Sn$_4$(C$_2$O$_4$)(PO$_4$)$_2$ in P2$_1$/c by r2SCAN -> hole mass along an axis tilted 17° from [10−1] 1.4 mₑ, effective mass of holes in the b direction 2.2 mₑ, hole eff. mass (28° from bc-plane normal) 3.0 mₑ
AgZn6Al5 in C2/m by r2SCAN -> real part ε$_1$ of the complex permittivity for 633 nm light -27, Im(ε) at 633 nm 20
Y10Mg3Ni in P63/mmc by r2SCAN -> mean atomic volume 29.4 Å³/atom
Tl$_3$Nd$_2$TbTe$_6$ in C2/m by r²SCAN+rVV10 (remark: 4f levels left out) -> theoretical smallest valence-to-conduction band separation at the same k-point 1.49 eV, theoretical energy gap including spin-orbit interaction 0.59 eV, theoretical E$_g$^dir (with SOC) 1.30 eV
Y$_6$PtAg$_5$ in Cmmm by r2SCAN -> ΔE$_f$ -0.49 eV/atom
stannite-type Cu$_2$CdSnSe$_4$ by HSE06 -> theoretical smallest valence-to-conduction band separation at the same k-point 0.61 eV, theoretical energy gap including spin-orbit interaction 0.54 eV, theoretical E$_g$^dir (with SOC) 0.54 eV; vs observed: band gap = 0.94 eV (stannite, direct), band gap = 0.89 eV
NiRhSn in P4/nmm by r2SCAN -> 450 nm reflectance 47 %, 550 nm reflectance 53 %, 633 nm reflectance 55 %, 650 nm reflectance 55 %
CaLa$_4$Co$_2$ in P-1 by r2SCAN -> ⟨V$_{Bader}$⟩(Ca) 36.4 Å^3, ⟨V$_{Bader}$⟩(La) 37.9 Å^3, ⟨V$_{Bader}$⟩(Co) 21.3 Å^3
Ti$_3$Co$_2$In$_3$ in P-62m by r2SCAN -> NN Ti–Co separation 2.61 Å, NN Co–In separation 2.75 Å
C2O2Cl2 in Pbca by r²SCAN+rVV10 -> electric field gradient (EFG) V$_{zz}$ at carbon nuclei -3.36 ×10²¹ V/m², carbon electric field gradient (EFG) asymmetry parameter 0.84, electric field gradient (EFG) V$_{zz}$ at oxygen nuclei -15.5 ×10²¹ V/m², oxygen electric field gradient (EFG) asymmetry parameter 0.42, modulus of the oxygen nuclear quadrupole coupling e²Qq/h 9.58 MHz, highest NQR transition frequency for O 2.78 MHz
SrAg$_2$SiSe$_3$S in P1 by r²SCAN+rVV10 -> shear modulus 17.5 GPa, elastic modulus (E) 46.7 GPa, negative ratio of transverse to axial strain 0.34, density ρ 5.23 g/cm³, B 44.7 GPa, elastic anisotropy (universal index) 0.56
Ba$_2$ZnRhO$_6$ in Fm-3m by r2SCAN -> NN Rh–O separation 1.94 Å, NN Zn–O separation 2.09 Å, NN Ba–O separation 2.85 Å
Ti$_2$NiZn in Pmma by r2SCAN -> ΔE$_f$ -0.29 eV/atom
K$_3$PmTm$_2$O$_6$ in C2/m by HSE06 (remark: 4f levels left out) -> theoretical smallest valence-to-conduction band separation at the same k-point 5.57 eV
Ni$_2$N in P4/mmm by r2SCAN -> real part ε$_1$ of the complex permittivity for 633 nm light 1.8, Im(ε) at 633 nm 15
Sr2CaPbSe4 in P2/m by r²SCAN+rVV10 -> electron effective mass along b 0.34 mₑ, effective mass of electrons at an angle of 2° to [101] 0.37 mₑ, effective mass of electrons at an angle of 3° to [10−1] 0.96 mₑ